DFT results

1. wurtzite boron phosphide in P6₃mc, no. 186, hydrogen interstitial defect: r2SCAN+rVV10 (remark: may include the filling of a band) binding energy (BE) of one additional H atom -2.45 eV
2. orthorhombic Hg₂Mg₂Ag₂Tl₃LiS₁₀ in C222, no. 21, neutral vacancy on the silver sublattice: r²SCAN vacancy-induced Δμ_tot 0.00 Bohr magnetons
3. trigonal Ti₁₅CsN₁₈ in P3̄1m, no. 162: r²SCAN volume 12 Å3/atom
4. cubic RuNbTa₂ in Fm3̄m, no. 225: r²SCAN shear modulus 95 GPa, E 252 GPa
5. triclinic (H₃O)₈CuSn₄Cl₂₃·32H₂O in P1, no. 1: r2SCAN+rVV10 volume 11 Å3/atom
6. rhombohedral NiK₃S₂ in R3̄c, no. 167: r2SCANh calculated lowest direct bandgap 2.38 eV, crystal density 2.18 g cm⁻³, energy above the convex hull of competing phases 35 meV/atom
7. rhombohedral CuLuO₂ in R3̄m, no. 166: optB86b-vdW net spin moment 0.0 μ_B/atom
8. orthorhombic TaRbN₂ in Pna2₁, no. 33: r²SCAN net spin moment 0.0 μ_B/atom
9. Nd8SiO4(AsO4)7 in I222: r²SCAN volume 14 Å3/atom
10. GdW3(N3)24 in P3: r2SCAN+rVV10 (remark: the magnetic order is undecided) net spin moment 0.1 μ_B/atom
11. tetragonal Ni₂MoV₅ in P4̄m2, no. 115: r²SCAN volume 13 Å3/atom
12. rhombohedral HgCaO₂ in R3̄m, no. 166: G0W0@r2SCAN (with r2SCAN's spin-orbit coupling added) calculated G0W0+SOC direct band gap 4.79 eV, calculated energy of the minimum direct gap above Eg in G₀W₀ with SO coupling 0.48 eV
13. MgBeTe2 in Pna21: r2SCAN+rVV10 crystal density 4.36 g cm⁻³, energy above the convex hull of competing phases 37 meV/atom, crystal binding energy relative to isolated atoms 3.39 eV/atom
14. chalcopyrite CuGaS2 in I-42d, (110) surface, slab: large: the study of adsorption in HSE06 (starting from r2SCAN's structures) DFT-HSE06 adsorption energy of atomic hydrogen 0.76 eV
15. orthorhombic ThSiC₂ in Cmce, no. 64: r²SCAN net spin moment 0.0 μ_B/atom
16. tetragonal BiPbAgO₂Te in P4/nmm, no. 129: HSE calculated lowest direct bandgap 1.40 eV
17. hexagonal PtBaSb in P6₃/mmc, no. 194, (101̄3) surface plane: r²SCAN work function φ 3.1 eV
18. Cs2TiTeS2 in Cmcm, (001) surface: r²SCAN surface energy γ 0.2 J/m2
19. trigonal Au₂CaCsAs₂ in P3̄m1, no. 164: r²SCAN volume 27 Å3/atom
20. Ba2As in P-3m1, face: (0 0 1): r2SCAN+rVV10, with faces that a learned potential relaxed and DFT didn't nanoparticle formation energy ΔEf at a size of 5 nm, using slab models relaxed only with a machine-learned interatomic potential -0.914 eV/atom
21. triclinic Ti₇MnO₁₆ in P1̄, no. 2: r²SCAN (remark: the magnetic order is undecided) net spin moment 0.1 μ_B/atom
22. trigonal BiTe (bismuth monotelluride) in P3̄m1, no. 164: r2SCAN+rVV10 ΔEf -0.2 eV/atom [lab value: formation enthalpy = -34 kJ/mol, or -0.1762 eV/atom (298 K, EMF of concentration cells)]
23. tetragonal Ru₁₈Ni₆Ca₉K₂P₂₄ in P4mm, no. 99: r²SCAN net spin moment 0.0 μ_B/atom
24. orthorhombic Ga₂Mo₂NbB₄ in Immm, no. 71: r²SCAN ΔEf -0.5 eV/atom
25. orthorhombic Al₅Ga₂RbO₂N₆ in Cmc2₁, no. 36: HSE calculated band gap 4.3 eV
26. orthorhombic Al₅LiAs₄TeSe in Pmc2₁, no. 26: r2SCAN+rVV10 net spin moment 0.0 μ_B/atom
27. monoclinic ZnCu₂GeTeS₃ in Cm, no. 8: HSE ΔEf -0.5 eV/atom
28. orthorhombic AlCaCsTe₃ in Cmcm, no. 63: r2SCAN+rVV10 volume 37 Å3/atom
29. GeV2O6 in P42/mnm, element: O: r2SCAN+U energy to create one oxygen vacancy on a crystal facet 2.28 eV
30. monoclinic NiMo in P2₁/m, no. 11: r²SCAN formation energy of the most stable exchange antisite pair 1.21 eV
31. orthorhombic WTa₂TiP₄ in Pmm2, no. 25: r²SCAN volume 15 Å3/atom
32. trigonal ScNa₃Cl₆ in P3̄1c, no. 163, without spin polarization: r2SCAN+rVV10 ΔEf -2.3 eV/atom